Q: What does DFT (r2SCAN) give for ScNb3C4 in Cmmm?
A: The bulk modulus is 276 GPa.

Task: estimate the DFT (r2SCAN) result for Li$_{2}$ZrO$_{3}$ in Fddd.
Answer: electron self-trapping energy 0.77 eV, depth of the self-trapped electron's level 2.20 eV and depth of the level of an electron self-trapped on Zr 2.20 eV

Task: estimate the DFT (r2SCAN) result for NaMn$_{3}$Ir$_{2}$As in P4/nmm.
Answer: density 9.58 g/cm³, cohesive energy 4.51 eV/atom and states at Fermi level 0.38 per eV per atom

Q: What does r²SCAN+U give for PdTiO$_{3}$ in R-3?
A: The volume is 11 Å³/atom.

Q: What does RPBE give for the (001) surface of Nb5C4H in I4/m?
A: The adsorption energy of N by RPBE is -0.18 eV.

Task: estimate the DFT (r2SCAN) result for Cs8Sn7MoI8O48 in C2.
Answer: density 4.68 g/cm³, energy above competing phases 50 meV/atom and cohesive energy 3.69 eV/atom

Task: estimate the DFT (r2SCAN) result for Ni2CuZn4 in I4/mmm.
Answer: bulk modulus 139 GPa

Task: estimate the hybrid DFT (HSE06) result for La6YBiO12 in R-3.
Answer: calculated band gap 4.2 eV

Q: What does DFT (r2SCAN) give for TiWAl$_{2}$ in I4/mmm?
A: The density is 7.69 g/cm³, the energy above competing phases is 91 meV/atom, the cohesive energy is 5.22 eV/atom and the states at Fermi level is 0.48 per eV per atom.

Task: estimate the DFT (r2SCAN) result for Na$_{3}$AgMo$_{2}$O$_{8}$ (01-12) in R-3m.
Answer: ionization energy 5.4 eV

Q: What does DFT (r2SCAN) give for MgSn(BO$_{3}$)$_{2}$ in R-3?
A: The density is 4.52 g/cm³, the energy above competing phases is -22 meV/atom and the cohesive energy is 5.96 eV/atom.

Task: estimate the DFT (r2SCAN) result for Ta$_{4}$Pt$_{5}$Ge$_{5}$ (321) in I-4 (remark: may be polar).
Answer: surface energy 2.0 J/m2

Task: estimate the DFT (r2SCAN) result for Al$_{38}$VN$_{39}$ in Cm.
Answer: formation energy -1.6 eV/atom

Q: What does DD-RSH-CAM with spin-orbit coupling give for K2SeS4 in C2?
A: The calculated excess of the least direct gap over the band gap by DD-RSH-CAM is 0.02 eV.

Task: estimate the r²SCAN+rVV10 result for BaSb$_{2}$P in C2/m.
Answer: shear modulus 20 GPa and Young's modulus 50 GPa

Q: What does DFT (r2SCAN) give for hexagonal Al$_{4}$SiC$_{4}$?
A: The bulk modulus is 163 GPa.
Measurements on Al4SiC4 (P63mc) find a bulk modulus of 182 GPa (powder, 295 K, energy-dispersive synchrotron X-ray diffraction to 6 GPa).

Q: What does DFT (r2SCAN) give for RhPt$_{4}$ in I4/m?
A: The bulk modulus is 260 GPa.

Q: What does DFT (r2SCAN) give for Ta2O5 in P6/mmm?
A: The calculated band gap is 3.0 eV.
When Ta2O5 (phase not stated) is measured, the band gap is 3.9 eV.

Q: What does DFT (r2SCAN) give for BaLaAu$_{2}$Zn in Pmmn?
A: The net magnetic moment is 0.0 μB/atom.

Task: estimate the hybrid DFT (HSE06) result for AgCuMgSiTe4 in I-4.
Answer: net magnetic moment 0.0 μB/atom

Task: estimate the DFT (r2SCAN) result for Y$_{8}$PdIn$_{7}$O$_{24}$ (10-1) in P-1.
Answer: surface energy 1.3 J/m2

Task: estimate the DFT (r2SCAN) result for Co$_{7}$Al in Fm-3m.
Answer: net magnetic moment 1.5 μB/atom

Task: estimate the hybrid DFT (HSE06) result for Cu$_{3}$VTe$_{2}$Se$_{2}$ in Cmm2.
Answer: calculated band gap 1.2 eV

Task: estimate the DFT (r2SCAN) result for CsOs$_{12}$Si$_{10}$Sb$_{2}$ in P4/mmm.
Answer: volume 16 Å³/atom

Task: estimate the the study of a defect (r²SCAN, against HSE06's band edges) result for Fe-site Mn in FeSi$_{16}$C$_{15}$ in Cm.
Answer: defect's formation energy in mid-gap, under the growth that favours it 0.31 eV

Q: What does r²SCAN+rVV10 give for ordered Mg$_{0.5}$Cd$_{0.5}$Te in Pna2$_{1}$?
A: The volume is 34 Å³/atom.

Task: estimate the r²SCAN+rVV10 result for the (11-20) surface of PtTe6 in R-3.
Answer: surface energy 0.3 J/m2

Task: estimate the r²SCAN+rVV10 result for ordered Mg$_{0.75}$Zn$_{0.25}$Se in Pmn2$_{1}$.
Answer: formation energy -1.3 eV/atom

Task: estimate the DFT (r2SCAN) result for ScMn$_{2}$Co$_{2}$Ni$_{2}$SnSb$_{2}$ in I-4m2.
Answer: shear modulus 70 GPa and Young's modulus 177 GPa

Task: estimate the DFT (r2SCAN) result for Ga$_{2}$Al$_{7}$ in R-3m.
Answer: formation energy 0.0 eV/atom

Q: What does r²SCAN+rVV10 give for KLu$_{2}$CuSe$_{4}$ (001) in Cmcm?
A: The surface energy is 0.6 J/m2.

Task: estimate the r²SCAN+rVV10 result for BaCu$_{2}$Te$_{2}$ in I4/mmm.
Answer: net magnetic moment 0.0 μB/atom